DFT results

## Ni2InGe [Fm-3m, No. 225]
PET-OMat-S (machine-learned potential) results
volume: 14 Å³ per atom

## NaLaHf2O6 [Fm-3m, No. 225], at 12 GPa
PET-MAD-S 1.6 (machine-learned potential) results
volume: 13 Å³ per atom

## Ca2LaSiP [P4mm, No. 99]
WC results
volume: 31 Å³ per atom

## Zr5CuPb3 [P63/mcm], -0.5% biaxial strain in the (10-10) plane
DFT-PBE results
volume: 22 Å³ per atom

## polar orthorhombic zirconia, +2% (001) biaxial strain
PET-MAD-S 1.6 (machine-learned potential) results
volume: 12 Å³ per atom
lab value: unstrained ZrO2 (Pca21): volume = 11.28 Å³/atom (diffraction)

## TiMoAl6 [P4/mmm, No. 123], -1.2% (001) biaxial strain
PET-OMAD-S (machine-learned potential) results
volume: 15 Å³ per atom

## Ga5NSb4 [I-4, No. 82]
PET-MAD-S 1.6 (machine-learned potential) results
volume: 24 Å³ per atom

## LaCuMo2O6 [P4/mmm, No. 123]
DFT-PBE results
volume: 12 Å³ per atom

## cubic strontium titanate [Pm-3m, No. 221], -2% (111) biaxial strain
DFT-PBEsol results
volume: 12 Å³ per atom
lab value: unstrained SrTiO3 (Pm-3m): volume = 11.91 Å³/atom (diffraction)

## ordered W0.5Mo0.5O2 [P-6m2, No. 187]
r²SCAN+rVV10 results
volume: 11 Å³ per atom

## ordered MoSi0.5Ge1.5 [Pm, No. 6], at 5 GPa
DFT-PBE results
volume: 15 Å³ per atom

## Hf3ZrO8 [Cmmm], at 7.5 GPa
DFT-r2SCAN results
volume: 10 Å³ per atom